Calculated properties

BSE on r²SCAN predicts that SbF3 (Ama2) has a F K-edge XLD of 2.05 Mb and a BSE core-exciton binding energy of the first F K-edge peak of 2.7 eV.
Boltzmann equation in r²SCAN+U predicts that Mg2FeTa2O8 (C2/c) has a relative contribution of phonon coherences to the lattice thermal conductivity at 300 K (BTE, r2SCAN+U) of 11.00 % and an average phonon linewidth-to-frequency ratio at 300 K from the Boltzmann transport equation with r2SCAN+U of 1.70 %.
PBEsol gives AlNb3N4 (Pm-3m) a magnetization M of 0.00 μB per atom.
r2SCAN predicts that V2B3 (Cmcm) has a r.m.s. velocity on the Fermi surface of 4.08 10⁵ m/s, an a-axis plasma frequency of 4.52 eV, an ω_p,b of 4.03 eV and a plasma frequency along the c axis of 5.07 eV.
r²SCAN+rVV10 gives the (013) surface of Y2Ga (Pnma) a WF of 3.39 eV.
r²SCAN+U predicts that Cr2UO6 (P-31m) has a Λ_50 (r2SCAN+U phonon BTE, 300 K) of 96.2 nm and a four-phonon scattering fraction for heat-carrying modes at 300 K from the Boltzmann transport equation with r2SCAN+U of 1.9 %.
r2SCAN predicts that PtTeO4 (C2/c) has a computed E_g of 0.99 eV.
r²SCAN+U+rVV10 predicts that monoclinic Y2MoO6 has a ρ of 5.42 g/cc and an energy relative to competing phases of -67 meV atom⁻¹.
r²SCAN, from the elastic constants gives MgAl2SiN4 (Pmn21) a longitudinal elastic wave velocity of the polycrystalline aggregate of 10.64 km/s, a S-wave velocity V_S of the polycrystalline aggregate of 6.19 km/s and an elastic Debye temperature of 933 K.
r2SCAN predicts that Sc3AlO6 (Cmc2_1) has a magnetization M of 0.00 μB per atom.
r2SCAN predicts that ZnIn2SiN4 (I-42m) has an atomic volume of 12.7 Å³/atom.
r²SCAN+rVV10 gives HfO2 (Pbcn) an E_form of -3.83 eV per atom. Experimentally, HfO2 (monoclinic, P21/c) has a formation enthalpy of -1144.7 kJ/mol (298 K).
HSE06+D3 predicts that Sb2Te3 (R-3m) has a magnetization M of 0.00 μB per atom.
HSE06 predicts that BaBeSiO4 (Cm) has a computed E_g^dir of 6.38 eV.
r2SCAN predicts that a (10-1) slab of TiNb2C2 (C2/c) has a WF of 3.84 eV.
r2SCAN gives Cd5Se4S (R3m) an atomic volume of 28.1 Å³/atom.
r²SCAN+rVV10 predicts that LiSb4Te7 (P-3m1) has a shear modulus of 17 GPa and an elastic modulus of 43 GPa.
r²SCAN+rVV10 predicts that Nb2CuSi2 (Immm) has a shear modulus of 114 GPa and an elastic modulus of 288 GPa.
Boltzmann equation in the hybrid HSE06 predicts that Ba2Cu3O5 (Cmmm) (remark: without scattering by spins) has a max-to-min anisotropy ratio of the phonon thermal conductivity at 300 K from HSE06 BTE calculations of 2.14, a lattice thermal conductivity along the least conductive direction at 300 K (BTE, HSE06) of 3.15 W/mK and an average lattice thermal conductivity at 300 K (HSE06) of 4.99 W/mK.
r²SCAN+rVV10 predicts that a (12-32) slab of Ho2FeAl3 (R-3m) has a WF of 3.68 eV.
r²SCAN+rVV10 gives Ba2GeP2 (P2_1/c) a magnetization M of 0.00 μB per atom.
r²SCAN+rVV10 predicts that Ba2TeO5 (Pnma) has an atomic volume of 15.3 Å³/atom.
r2SCAN predicts that HfMoO4 (Cmmm) has a MFP below which phonons contribute 50% of κ_lat at 600 K (r²SCAN, BTE) of 11.0 nm and a r2SCAN BTE 4ph share of heat-carrying phonon scattering at T = 600 K of 9.0 %.
HSE06 gives orthorhombic YAlO3 a computed E_g of 7.44 eV.
DD-r²SCANH with spin-orbit coupling predicts that InGeTe3 (P-31m) has a computed E_g of 0.85 eV.
r2SCAN gives LiBeP (P4/nmm) an atomic volume of 13.1 Å³/atom. As measured, it has a volume of 13.15 Å³/atom (diffraction).
r2SCAN predicts that Bi6IrO12 (R-3) has a MFP below which phonons contribute 50% of κ_lat at 300 K (r²SCAN, BTE) of 15.7 nm and a r2SCAN BTE 4ph share of heat-carrying phonon scattering at T = 300 K of 13.0 %.
r2SCAN gives NiRuF6 (R-3) a ρ of 4.74 g/cc, an energy relative to competing phases of -39 meV atom⁻¹ and an atomisation energy per atom of 4.12 eV per atom.
r2SCAN predicts that zinc-blende GeSi (temperature: 100) has a phonon thermal conductivity along the c axis at 100 K from r2SCAN Boltzmann transport calculations of 478.79 W/mK.
r2SCAN gives LiOsF6 (R-3) a ρ of 5.16 g/cc, an energy relative to competing phases of -122 meV atom⁻¹ and an atomisation energy per atom of 4.24 eV per atom.
HSE06 gives Na2Zn11Mo12O48 (P1) a computed E_g of 5.12 eV.
Boltzmann equation in the hybrid HSE06 gives YS2 (P2_1/c) (temperature: 300) an average lattice thermal conductivity at 300 K (HSE06) of 2.83 W/mK, a lattice thermal conductivity along the least conductive direction at 300 K (BTE, HSE06) of 2.68 W/mK, a max-to-min anisotropy ratio of the phonon thermal conductivity at 300 K from HSE06 BTE calculations of 1.12, an average phonon broadening relative to mode frequency at 300 K from the BTE with the HSE06 hybrid functional of 1.79 % and a ratio of coherences' conductivity κ_C to total lattice thermal conductivity at 300 K (Boltzmann equation, HSE06) of 7.98 %.